Computed values

Compound, Space group, System, Method, Calculated energy gap [eV], observed
HfGeTe4, Cmc21, -, HSE06@PBE, 0.65, band gap 0.6 eV (UV-vis-NIR absorption)
HZO, Pc, under 7.5 GPa pressure, HSE03, 5.52, -
SiGeO4, Cmmm, -2.25% biaxial strain in the (001) plane, HSE06@PBE, 5.41, -
PtPdS4, -, sheet, PBE0@PBE, 2.46, -